FeMn$_2$Si [F-43m]
functional: PBEsol
remark: not the ground state; doubtful
elastic constant C12: 188.2 GPa
elastic constant C44: 184.8 GPa
largest spin moment on one atom: 2.208 μB
Poisson's ratio (Hill average): 0.261
longitudinal speed of sound in a polycrystal: 7.693 km/s
transverse speed of sound in a polycrystal: 4.373 km/s

TaFePtPd [I-4m2]
functional: PBEsol
elastic constant C12: 216.9 GPa
elastic constant C13: 196.6 GPa
elastic constant C33: 315.7 GPa
elastic constant C44: 135.4 GPa
largest spin moment on one atom: 2.041 μB
Poisson's ratio (Hill average): 0.322

CoCrFePb [F-43m]
functional: PBEsol
elastic constant C12: 169.9 GPa
elastic constant C44: 80.24 GPa
largest spin moment on one atom: 2.122 μB
Poisson's ratio (Hill average): 0.395

CoCrFeSn [F-43m]
functional: PBEsol
elastic constant C12: 188.8 GPa
elastic constant C44: 109.0 GPa
largest spin moment on one atom: 1.879 μB
Poisson's ratio (Hill average): 0.367

MnCoNiAl [F-43m]
functional: PBEsol
elastic constant C12: 157.2 GPa
elastic constant C44: 148.0 GPa
largest spin moment on one atom: 3.107 μB
Poisson's ratio (Hill average): 0.290
longitudinal speed of sound in a polycrystal: 6.528 km/s
transverse speed of sound in a polycrystal: 3.549 km/s

CdRu2Hf [P4/mmm]
functional: PBEsol
elastic constant C12: 104.2 GPa
elastic constant C13: 168.7 GPa
elastic constant C33: 260.2 GPa
elastic constant C44: 115.0 GPa
largest spin moment on one atom: 0.258 μB
Drude plasma energy (mean over directions): 4.724 eV

CoNi$_3$ [R-3m]
functional: PBEsol
elastic constant C12: 160.0 GPa
elastic constant C13: 123.7 GPa
elastic constant C33: 449.8 GPa
elastic constant C44: 98.38 GPa
largest spin moment on one atom: 1.678 μB
Poisson's ratio (Hill average): 0.287
observed: CoNi3 (alloy, Fm-3m): ordered moment 1.9 μB (for Co, neutron diffuse scattering)

CoFe$_2$Sn [F-43m]
functional: PBEsol
elastic constant C12: 163.7 GPa
elastic constant C44: 111.4 GPa
largest spin moment on one atom: 2.727 μB
Poisson's ratio (Hill average): 0.335
longitudinal speed of sound in a polycrystal: 5.435 km/s
transverse speed of sound in a polycrystal: 2.707 km/s

MnRu$_2$V [P4/mmm]
functional: PBEsol
elastic constant C12: 124.4 GPa
elastic constant C13: 220.6 GPa
elastic constant C33: 346.8 GPa
elastic constant C44: 156.6 GPa
largest spin moment on one atom: 3.055 μB
Poisson's ratio (Hill average): 0.306

NiPd$_2$Ta [P4/mmm]
functional: PBEsol
elastic constant C12: 218.7 GPa
elastic constant C13: 183.6 GPa
elastic constant C33: 329.9 GPa
elastic constant C44: 13.11 GPa
largest spin moment on one atom: 0.104 μB
Poisson's ratio (Hill average): 0.425

CoFe$_2$Ge [P4/mmm]
functional: BEEF-vdW
elastic constant C12: 204.6 GPa
elastic constant C13: 129.5 GPa
elastic constant C33: 264.8 GPa
elastic constant C44: 70.07 GPa
largest spin moment on one atom: 2.357 μB
Poisson's ratio (Hill average): 0.407

Ba$_2$CoSn [R3m]
functional: PBEsol
elastic constant C12: 26.49 GPa
elastic constant C13: 4.12 GPa
elastic constant C33: 16.56 GPa
elastic constant C44: 1.85 GPa
largest spin moment on one atom: 0.816 μB
Poisson's ratio (Hill average): 0.370